Computed values

Formula  Symmetry  Case  Functional  Remark  Result  measured
SnZrO$_4$  #13  temperature: 300  DFT-r2SCAN  -  largest principal value of the r2SCAN BTE lattice thermal conductivity tensor at 300 K 14.04 W/(m K); average LTC at 300 K excluding isotope scattering, from r2SCAN Boltzmann transport calculations 12.67 W/(m K); r2SCAN BTE 4ph share of heat-carrying phonon scattering at T = 300 K 2.8 %; phonon mean free path at which the normalized cumulative κ$_L$ reaches 0.5 (BTE with r2SCAN, T = 300 K) 48.2 nm; lattice thermal conductivity along the a axis at 300 K from the Boltzmann transport equation with r2SCAN 13.83 W/(m K); κ$_L$ along b at 300 K (r2SCAN, phonon BTE) 10.37 W/(m K)  -
Ga$_2$CuAsTe$_2$  #119  -  Boltzmann equation in r2SCAN+rVV10  -  fractional contribution of intermode tunnelling to κ$_{ph}$ at T = 300 K from the phonon Boltzmann equation in r2SCAN 0.39 %; ratio of maximum to minimum directional lattice thermal conductivity at 300 K from the Boltzmann transport equation with the r2SCAN functional 1.62; lowest principal lattice thermal conductivity at 300 K from the phonon Boltzmann equation with r2SCAN force constants 9.88 W/(m K); average phonon linewidth-to-frequency ratio at 300 K from the Boltzmann transport equation with r2SCAN 0.74 %; directionally averaged lattice thermal conductivity κ$_L$ at 300 K from the r2SCAN phonon BTE 13.97 W/(m K)  -
BaW2O4(AsO4)2  P21/c  -  DFT-HSE06  -  theoretical band gap 5.0 eV  -
CaMg$_3$C$_4$O$_{12}$  #155  -  Boltzmann equation in r2SCAN  -  relative coherence contribution to the lattice thermal conductivity at 300 K (r2SCAN) 21.11 %; ratio of maximum to minimum directional lattice thermal conductivity at 300 K from the Boltzmann transport equation with the r2SCAN functional 1.14; lowest principal lattice thermal conductivity at 300 K from the phonon Boltzmann equation with r2SCAN force constants 2.90 W/(m K); mean relative phonon linewidth at 300 K (r2SCAN) 2.4 %; directionally averaged lattice thermal conductivity κ$_L$ at 300 K from the r2SCAN phonon BTE 3.03 W/(m K)  -
KPO$_3$  #62  -  DFT-HSE06  -  theoretical band gap 6.7 eV  -
(121)-oriented Pd$_4$Fe surface  #87  -  DFT-r2SCAN  -  workfunction 4.9 eV  -
MnBaTeO$_6$  #149  temperature: 300, mass of: Ba, mass: 40.0  Boltzmann equation in the hybrid HSE06, with Ba's mass set to 40  without scattering by spins  κ$_L$ along b at 300 K (BTE, HSE06, one element's mass modified) 13.47 W/(m K); κ$_{lat}$,c (300 K, BTE, HSE06, mass substitution on one element) 4.59 W/(m K)  -
CdGeP$_2$ chalcopyrite  -  temperature: 300  Boltzmann equation in the hybrid HSE06  -  κ$_l$,avg (HSE06, T = 300 K) 15.58 W/(m K); min. principal κ$_L$ (300 K, BTE, HSE06) 15.56 W/(m K); anisotropy factor κ$_{lat}$(max)/κ$_{lat}$(min) at T = 300 K from the BTE with the HSE06 hybrid functional 1.00; mean ratio of phonon linewidth to phonon frequency at 300 K from the Boltzmann equation with HSE06 force constants 0.65 %; wave-like tunneling fraction of κ$_L$ at 300 K from the Boltzmann transport equation with HSE06 0.81 %  thermal conductivity = 11 W/(m K) (300 K)
ordered BeSn$_{0.5}$Ge$_{0.5}$P$_2$  #82  -  DFT-r2SCAN  -  electronic contribution to the dielectric constant from r2SCAN 9.74  -
HfSnO4  P2/c  -  HSE06 with spin-orbit coupling, on the junction's k-mesh  -  theoretical band gap of the junction material with spin-orbit coupling 5.21 eV  -
Ga$_2$Si$_2$O$_7$  #15  -  r2SCAN+rVV10  -  mass density 4.26 g cm⁻³; E$_{hull}$ (compound itself excluded from the hull) 23 meV per atom; E$_{coh}$ 5.86 eV per atom  -
CuZn2InSe4  I-42m  -  AMSET without the carriers' screening of phonons (r2SCAN's bands fitted to HSE06's, with spin-orbit coupling)  -  Fröhlich scattering fraction for electrons in the impurity-free crystal at 600 K 96 %; n-type power factor anisotropy at 600 K (AMSET, best-axis peak over worst-axis value at the same doping) 1.1; n-type PF_max at 600 K (AMSET, best axis) 5.9 μW/(cm K²); σ (AMSET, n$_e$ = 10¹⁹ cm⁻³, T = 600 K) 273 S/cm; μ$_e$ (n = 10¹⁹ cm⁻³, 600 K, AMSET) 171 cm²/Vs  -